Computed values

When In2MoSbO8 (Cmmm) (for T = 300 K) is calculated with r²SCAN+U, the median mean free path Λ of thermal energy carriers is 57 nm, the median heat-carrier speed is 3.6 km/s and the median relaxation time τ of the heat carriers is 14 ps. We ran DFT-r2SCAN on RbLa2NbO6 (C2/m) and found that its rms atomic displacement of rubidium per Cartesian direction at 298 K is 0.103 Å, its rms atomic displacement of lanthanum per Cartesian direction at 298 K is 0.072 Å, its rms atomic displacement of niobium per Cartesian direction at 298 K is 0.066 Å and its rms atomic displacement of oxygen per Cartesian direction at 298 K is 0.091 Å. When electron carriers in Cs2AgTaS4 (Fddd) is calculated with HSE06 + SOC, the thermopower at 300 K for a doping level of 1e+18 cm⁻³ is -607 μV K⁻¹, the thermopower at 300 K for a doping level of 1e+19 cm⁻³ is -410 μV K⁻¹, the thermopower at 300 K for a doping level of 1e+20 cm⁻³ is -224 μV K⁻¹ and the thermopower at 300 K for a doping level of 1e+21 cm⁻³ is -76 μV K⁻¹. We ran r²SCAN + SOC on electron carriers in ordered Mg0.5Zn0.5Te (Cm) and found that its thermopower at 900 K for a doping level of 1e+18 cm⁻³ is -492 μV K⁻¹, its thermopower at 900 K for a doping level of 1e+19 cm⁻³ is -305 μV K⁻¹ and its thermopower at 900 K for a doping level of 1e+20 cm⁻³ is -169 μV K⁻¹. When SnTeSe (C2/m) (for T = 300 K) is calculated with r²SCAN+rVV10, the cubic anharmonicity of the forces at classical thermal amplitudes as a percentage of the harmonic term is 21, the percent 4-phonon contribution to τ⁻¹ of heat-carrying phonons is 6 and the Wigner coherence term as a percentage of total κL is 3. We ran r²SCAN+U on Sr3Co2O5Cl2 (Imm2) and found that its mass-specific isochoric heat capacity at 298 K is 0.488 J/g·K. When Sr4PbI4 (C2/m) is calculated with r²SCAN+rVV10, the rms vibrational amplitude of I in the a direction at 298 K is 0.157 Å, the rms vibrational amplitude of I in the b direction at 298 K is 0.155 Å and the r.m.s. amplitude of thermal vibration of I along the c-axis at T = 298 K is 0.155 Å. When MgZnMnO4 (Imma) (for T = 300 K) is calculated with r²SCAN+U, the median mean free path Λ of thermal energy carriers is 100 nm, the median heat-carrier speed is 4.0 km/s and the median relaxation time τ of the heat carriers is 21 ps. We ran r²SCAN+rVV10 on GeSeS (Pmm2) (for T = 600 K) and found that its κL ∥ a (within one 100 nm grain) is 10 W m-1 K-1, its intragranular κ_lat along the b axis (grain size 100 nm) is 7.6 W m-1 K-1 and its lattice thermal conductivity along the c axis within a single 100 nm grain is 0.36 W m-1 K-1. We ran r²SCAN+rVV10 on Sr2AlGeP (P21/m) (for T = 300 K) and found that its frequency ω at which the normalized cumulative κL reaches 50% is 47 cm⁻¹ and its frequency ω at which the normalized cumulative κL reaches 90% is 114 cm⁻¹. We ran r²SCAN + SOC on electron carriers in LaY2In3Te6 (C2/m) (remark: The undoped crystal's own electrons and holes change the coefficient by 10 μV/K or more up to 10¹⁸ per cm³ at 300 K, up to 10²⁰ at 600 K and up to 10²⁰ at 900 K, and the second set's often at heavier doping and lower temperature too. Those values, of which some even have their sign reversed, hang on the gap, and on giving electrons and holes the same relaxation time. r2SCAN usually makes a gap too narrow. HSE06 gives these bands a gap of 0.28 eV) and found that its thermopower at 600 K for a doping level of 1e+18 cm⁻³ is 47 μV K⁻¹, its thermopower at 600 K for a doping level of 1e+19 cm⁻³ is -114 μV K⁻¹, its thermopower at 600 K for a doping level of 1e+20 cm⁻³ is -269 μV K⁻¹ and its thermopower at 600 K for a doping level of 1e+21 cm⁻³ is -101 μV K⁻¹. When linnaeite (Co3S4) (for T = 600 K) is calculated with DFT-r2SCAN, the wavenumber below which modes carry 50% of the heat in a polycrystal with 100 nm grains is 102 cm⁻¹ and the wavenumber below which modes carry 90% of the heat in a polycrystal with 100 nm grains is 235 cm⁻¹. When C5H4Cl2Cu3N3 (P21/m) is calculated with r²SCAN + SOC (remark: The undoped crystal's own electrons and holes change the coefficient by 10 μV/K or more up to 10¹⁸ per cm³ at 600 K and up to 10²⁰ at 900 K, and the second set's often at heavier doping and lower temperature too. Those values, of which some even have their sign reversed, hang on the gap, and on giving electrons and holes the same relaxation time. r2SCAN usually makes a gap too narrow. HSE06 gives these bands a gap of 2.11 eV; The holes are so heavy that they may hop rather than move in bands, which the calculation assumes), the ni at 600 K is 2.1e+17 per cm³ and the ni at 900 K is 5.9e+18 per cm³. When NiV2O6 (C2/m) is calculated with r²SCAN+U and HSE06, the static dielectric constant κ is 12.8. When Ca3GeN3 (R-3) is calculated with r²SCAN + SOC (remark: The undoped crystal's own electrons and holes change the coefficient by 10 μV/K or more up to 10¹⁸ per cm³ at 600 K and up to 10¹⁹ at 900 K, and the second set's often at heavier doping and lower temperature too. Those values, of which some even have their sign reversed, hang on the gap, and on giving electrons and holes the same relaxation time. r2SCAN usually makes a gap too narrow. HSE06 gives these bands a gap of 1.26 eV), the intrinsic thermopower at 600 K with a scattering rate proportional to the density of states is -624 μV K⁻¹ and the intrinsic thermopower at 900 K with a scattering rate proportional to the density of states is -435 μV K⁻¹. We ran DFT-r2SCAN on Ba4Bi3InO12 (Im-3m) and found that its NN Bi–O separation is 2.14 Å, its NN In–O separation is 2.16 Å and its NN Ba–O separation is 3.04 Å. When electrons in La3ONS2 (C2/m) is calculated with r²SCAN + SOC, the maximum power factor divided by relaxation time at 300 K is 6.5 ×10¹⁰ W/(m K² s), the maximum power factor divided by relaxation time at 600 K is 17 ×10¹⁰ W/(m K² s) and the maximum power factor divided by relaxation time at 900 K is 26 ×10¹⁰ W/(m K² s). When AgInGeS4 (I-4) is calculated with r²SCAN+rVV10, the phonon cutoff frequency is 411 cm⁻¹, the highest Γ-point LO phonon wavenumber is 411 cm⁻¹, the average phonon frequency ⟨ω⟩ is 202 cm⁻¹, the first-moment Debye temperature is 388 K, the widest gap in the phonon density of states is 80 cm⁻¹ and the zero-point energy (ZPE) is 37.6 meV/atom. When Y3InO6 (Cmc21) is calculated with DFT-r2SCAN, the C11 is 248 GPa, the C12 is 83.7 GPa, the C13 is 86.1 GPa, the C22 is 207 GPa, the C23 is 62.5 GPa and the C33 is 326 GPa. We ran DFT-HSE06 on 4H-SrMnO3 (P63/mmc) and found that its ε_inf is 5.29, its RI is 2.30, its optical anisotropy Δn is 0.296, its R (below Eg) is 0.155 and its electronic contribution to the polarizability is 8.19 Å³ per formula unit. Measurements on SrMnO3 (cubic perovskite, Pm-3m) find an electronic permittivity of 7.6 (ceramic, 300 K, infrared reflectivity above the phonon frequencies). We ran DFT-r2SCAN on Mg2Pd (Fd-3m) and found that its rms atomic displacement of magnesium per Cartesian direction at 0 K is 0.060 Å and its rms atomic displacement of palladium per Cartesian direction at 0 K is 0.042 Å. When CaZnSi3O8 (P-1) is calculated with DFT-r2SCAN, the ε_inf is 2.63, the ionic dielectric constant ε_ion is 3.54, the RI is 1.62, the optical anisotropy Δn is 0.028, the R (below Eg) is 0.056 and the electronic contribution to the polarizability is 14.2 Å³ per formula unit. We ran HSE06 + SOC on electrons in Na2BeF4 (P21/c) and found that its thermopower at 300 K for a doping level of 1e+18 cm⁻³ is -433 μV K⁻¹, its thermopower at 300 K for a doping level of 1e+19 cm⁻³ is -240 μV K⁻¹ and its thermopower at 300 K for a doping level of 1e+20 cm⁻³ is -83 μV K⁻¹. When electron carriers in 4H-SnSe2 is calculated with r²SCAN + SOC (remark: The undoped crystal's own electrons and holes change the coefficient by 10 μV/K or more up to 10¹⁸ per cm³ at 600 K and up to 10¹⁹ at 900 K, and the second set's often at heavier doping and lower temperature too. Those values hang on the gap, and on giving electrons and holes the same relaxation time. r2SCAN usually makes a gap too narrow. HSE06 gives these bands a gap of 1.03 eV), the thermopower at 300 K for a doping level of 1e+18 cm⁻³ is -451 μV K⁻¹, the thermopower at 300 K for a doping level of 1e+19 cm⁻³ is -257 μV K⁻¹, the thermopower at 300 K for a doping level of 1e+20 cm⁻³ is -96 μV K⁻¹ and the thermopower at 300 K for a doping level of 1e+21 cm⁻³ is -27 μV K⁻¹. When BiIn3S4 (Cc) is calculated with r²SCAN + SOC (remark: The undoped crystal's own electrons and holes change the coefficient by 10 μV/K or more up to 10¹⁸ per cm³ at 600 K and up to 10¹⁹ at 900 K, and the second set's often at heavier doping and lower temperature too. Those values, of which some even have their sign reversed, hang on the gap, and on giving electrons and holes the same relaxation time. r2SCAN usually makes a gap too narrow. HSE06 gives these bands a gap of 1.05 eV), the ni at 600 K is 2.9e+16 per cm³ and the ni at 900 K is 7.8e+17 per cm³. When alpha-As2Te3 (C2/m) is calculated with r²SCAN + SOC (remark: The undoped crystal's own electrons and holes change the coefficient by 10 μV/K or more up to 10¹⁹ per cm³ at 600 K and up to 10²⁰ at 900 K, and the second set's often at heavier doping and lower temperature too. Those values, of which some even have their sign reversed, hang on the gap, and on giving electrons and holes the same relaxation time. r2SCAN usually makes a gap too narrow. HSE06 gives these bands a gap of 0.58 eV), the thermopower S at 300 K (undoped, direction of third-highest electrical conductivity) is -457 μV K⁻¹, the thermopower S at 600 K (undoped, direction of third-highest electrical conductivity) is -311 μV K⁻¹ and the thermopower S at 900 K (undoped, direction of third-highest electrical conductivity) is -171 μV K⁻¹. We ran DFT-r2SCAN on BiAlO3 (Pmc21) and found that its powder SHG coefficient is 6.37 pm/V, its maximum second-order NLO coefficient d for co-polarized fundamental and SH waves is 10.9 pm/V and its Miller's rule coefficient Δ is 0.095 pm/V. We ran HSE06 + SOC on electrons in LiH3As2O7 (C2/m) and found that its thermopower at 300 K for a doping level of 1e+18 cm⁻³ is -414 μV K⁻¹, its thermopower at 300 K for a doping level of 1e+19 cm⁻³ is -222 μV K⁻¹ and its thermopower at 300 K for a doping level of 1e+20 cm⁻³ is -74 μV K⁻¹. When Bi2Se3 (P21/m) is calculated with HSE06 + SOC, the 600 K thermoelectric power (TEP) without doping is -306 μV K⁻¹ and the 900 K thermoelectric power (TEP) without doping is -192 μV K⁻¹. When electron carriers in Ba2CaB6O12 (R-3) is calculated with r²SCAN + SOC, the thermopower at 600 K for a doping level of 1e+18 cm⁻³ is -513 μV K⁻¹, the thermopower at 600 K for a doping level of 1e+19 cm⁻³ is -317 μV K⁻¹ and the thermopower at 600 K for a doping level of 1e+20 cm⁻³ is -139 μV K⁻¹. We ran DFT-r2SCAN on cementite-type Pd3P and found that its volume per atom is 14.7 Å³ per atom. As measured, it has a volume of 14.35 Å³/atom (diffraction). When Mg2In2Se4S (P-3m1) (for T = 300 K) is calculated with r²SCAN+rVV10, the median velocity of phonons carrying heat along the best-conducting direction is 1.5 km/s and the median lifetime of the phonons responsible for heat conduction along the easiest heat-flow direction is 13 ps.